Task: estimate the PBEsol result for ordered ScSe₀.₂S₀.₈ (space group R3̄m).
Answer: elastic stiffness constant C33 151.7 GPa, elastic stiffness constant C44 86.05 GPa, Hill-averaged Poisson ratio 0.272, isotropic aggregate V_P 6.667 km s⁻¹, transverse sound velocity v_t of the polycrystalline aggregate 3.734 km s⁻¹ and Θ_D (elastic) 476.1 K

Q: What does PBEsol give for Au₄Ni₃ (space group I4/mmm) (no spin)?
A: The average DOS within approximately ±0.4 eV of the Fermi level is 1.318 states/eV per atom and the energy with respect to the ferromagnetically initialized state is 10.89 meV per Ni atom.

Q: What does r2SCAN+D3(BJ) give for ordered Bi₂Se₀.₅S₀.₅Te₂ (space group C2/m) (C2/m order with 67% unlike pairs)?
A: The energy per atom referenced to the Pm atomic arrangement is -0.018 meV per atom.

Measurements on VYbO4 (I41/amd) find a band gap of 3.79 eV (optical absorption).
Task: estimate the HLE17 result for VYbO₄ (space group I4₁/amd) (remark: 4f levels left out).
Answer: theoretical E_g^dir 3.020 eV

Q: What does r2SCAN give for Hf2OsAl3 (space group P63/mmc)?
A: The K_0 is 166 GPa.

Task: estimate the rev-vdW-DF2 result for AlYI (space group P3̄m1).
Answer: mean atomic volume 29.6 Å3/atom

Q: What does SevenNet-l3i5 (machine-learned potential) give for PtRhCo8 (space group P4/m) (+3% biaxial strain in the (001) plane)?
A: The mean atomic volume is 11.8 Å3/atom.

Task: estimate the MACE-MPA-0 (machine-learned potential) result for Mo₃W₂Ta₃ (space group Pmmm) (+2% biaxial strain in the (001) plane).
Answer: mean atomic volume 17.0 Å3/atom

Q: What does r2SCAN+D3(BJ) give for TiNaSe₄ (space group P2₁/c) (+3% biaxial strain in the (010) plane)?
A: The theoretical band-gap energy is 1.17 eV.

Q: What does HSE06 give for Ti2Co5NiAl4 (space group I4/mmm)?
A: The theoretical band-gap energy is 0.00 eV.

Task: estimate the PBEsol result for InRuMg (space group Amm2) (-3.6% biaxial strain in the (001) plane, other dimensions held).
Answer: average DOS within approximately ±0.2 eV of the Fermi level 0.417 states/eV per atom, E_strained − E_unstrained 43.69 meV per atom and average in-plane stress (σ_xx + σ_yy)/2 (tensile > 0) -12.59 GPa

Task: estimate the PBEsol result for Hf2MoMn3 (space group R-3m).
Answer: average DOS within approximately ±0.2 eV of the Fermi level 0.894 states/eV per atom, spin polarization P close to the Fermi level 32.53 %, Hill-averaged shear modulus G_H 68.86 GPa, polycrystalline Young's modulus (Hill) 185.2 GPa, elastic stiffness constant C11 287.9 GPa and elastic stiffness constant C12 135.7 GPa